Simulation summary

- Al3Cu (P42/n): DFT-r2SCAN atomic volume 14.9 Å³ per atom
- Cu2VO7P (Cm): r2SCAN+U atomic volume 11.9 Å³ per atom
- Re2HgO8 (P-3): r2SCAN+rVV10 atomic volume 17.3 Å³ per atom
- EuCu (Pm-3m): DFT-r2SCAN atomic volume 23.4 Å³ per atom
- Pd6VHf (P63/mmc): DFT-r2SCAN atomic volume 15.2 Å³ per atom
- Ga3Zn2Mg2 (C2/m): DFT-r2SCAN atomic volume 17.8 Å³ per atom
- La5Au (P4/mmm): DFT-r2SCAN atomic volume 34.6 Å³ per atom
- Bi2Sn2Ca5 (Cmce): r2SCAN+rVV10 atomic volume 31.5 Å³ per atom
- Sc2MgZn (P4/mmm): DFT-r2SCAN atomic volume 20.9 Å³ per atom
- TiMg2Sc2 (I4/mmm): DFT-r2SCAN atomic volume 22.3 Å³ per atom
- SnAgRbTe3 (P21/m): r2SCAN+rVV10 atomic volume 33.9 Å³ per atom
- C3HI2NS (P21/c): r2SCAN+rVV10 atomic volume 21.2 Å³ per atom; vs experiment: volume 22.12 Å³/atom (295 K, diffraction)
- Rb2U3NbO12 (C2/m): r2SCAN+U atomic volume 18.4 Å³ per atom
- Ca3CuAg (P21/m): DFT-r2SCAN atomic volume 27.9 Å³ per atom
- InSb3F18 (P-3c1): r2SCAN+rVV10 atomic volume 13.3 Å³ per atom; vs experiment: volume 14.25 Å³/atom (200 K, diffraction)
- La3MgN (Pmmm): r2SCAN+rVV10 atomic volume 27.7 Å³ per atom